Q: What does r2SCAN+U+rVV10 give for Cu(BF4)F (P21/c, #14)?
A: The largest local moment is 0.79 μB, the μ_0M_s is 0.00 T and the energy advantage of parallel spin alignment over the best alternative arrangement is -11.5 meV per magnetic atom.

Task: estimate the r²SCAN result for Sr2NiO4 (Fd-3m, #227).
Answer: largest local moment 2.03 μB, μ_0M_s 0.44 T, magnitude of the spin polarisation of the Fermi-level density of states 100 % and energy advantage of parallel spin alignment over the best alternative arrangement 7 meV per magnetic atom

Q: What does r2SCAN+U give for Mn2TiO6 (P-31m, #162)?
A: The largest local moment is 2.53 μB, the μ_0M_s is 0.00 T and the energy advantage of parallel spin alignment over the best alternative arrangement is -6 meV per magnetic atom.

Task: estimate the r²SCAN result for TiCd2Sb (P4/nmm, #129) (remark: the magnetic order is undecided).
Answer: largest local moment 0.63 μB, μ_0M_s 0.11 T, magnitude of the spin polarisation of the Fermi-level density of states 10 % and energy advantage of parallel spin alignment over the best alternative arrangement 3 meV per magnetic atom

Task: estimate the r2SCAN+U result for BaV4O9 (P4/n).
Answer: largest local moment 0.70 μB, μ_0M_s 0.00 T and energy advantage of parallel spin alignment over the best alternative arrangement -2 meV per magnetic atom

Task: estimate the r2SCAN+rVV10 result for Y4BrCl3 (P3m1) (remark: the magnetic order is undecided).
Answer: largest local moment 0.16 μB, μ_0M_s 0.00 T and energy advantage of parallel spin alignment over the best alternative arrangement 0.0 meV per magnetic atom

Task: estimate the r²SCAN result for MnCoB2 (Pmn21, #31) (remark: the magnetic order is undecided).
Answer: largest local moment 2.23 μB, μ_0M_s 0.00 T, magnitude of the spin polarisation of the Fermi-level density of states 0.00 % and energy advantage of parallel spin alignment over the best alternative arrangement -3 meV per magnetic atom
Experimentally, Co0.5Mn0.5B (alloy, Pnma) has a saturation moment per atom of 0.4245 μB (VSM).

Task: estimate the r²SCAN result for VMoMn2Si2 (P-62m, #189).
Answer: largest local moment 2.74 μB, μ_0M_s 0.00 T and magnitude of the spin polarisation of the Fermi-level density of states 0.00 %